Computed values

Crystal; Symmetry; Method; Computed band gap [eV]; measured
orthorhombic TaPd₆Cu₅; Pmmm; r²SCAN; 0.00; -
orthorhombic Sc₃AlSi₂; Immm; r2SCAN+rVV10; 0.00; -
triclinic ordered MgGa₂Te₂Se₁.₈₇₅S₀.₁₂₅; P1; HSEsol; 2.35; -
rhombohedral Bi₂CdS₄; R-3m; HSE06+D3; 1.39; -
orthorhombic Ag₂GeS₃; Cmc2₁; HSE06; 1.64; band gap = 1.98 eV (optical absorption edge)
rhombohedral Zr₇GeV₁₆O₅₆; R-3; PBE0; 4.85; -
Li2C2N8·2H2O; P-1; DD-r2SCANH; 7.58; -
Tl7CuS8O24F8; Cm; HSE06; 4.97; -